Computed values

## ilmenite-type ZnSnO3 (R-3)
GGA-PBEsol results
calculated smallest direct gap: 1.309 eV
experiment: optical gap = 3.7 eV (at an unstated temperature, by optical absorption)

## Na₂Be₂O₃ (P2₁/c, #14), (001) slab, 7.4 Å film
GGA-PBEsol results
calculated smallest direct gap: 3.128 eV

## NaGeNO (Pca2₁, #29), (100) slab, 5.6 Å film
GGA-PBEsol results
calculated smallest direct gap: 2.218 eV

## Ge₂Bi₃SbTe₈ (Pm, #6)
GLLB-SC results
calculated smallest direct gap: 0.825 eV

## MgZnO₂ (P3m1, #156)
HSE06@PBE results
calculated smallest direct gap: 3.463 eV
experiment: MgZnO2 (alloy, P63mc): band gap = 4.5 eV (film)

## CdH2O2 (P-3m1)
optB88-vdW results
calculated smallest direct gap: 2.001 eV

## ScGaO₃ (C2/m, #12), (001) slab, 17.6 Å film
DFT-LDA results
calculated smallest direct gap: 2.337 eV

## Sb₄Se₅S (Pmn2₁, #31)
revPBE+D3 results
calculated smallest direct gap: 0.853 eV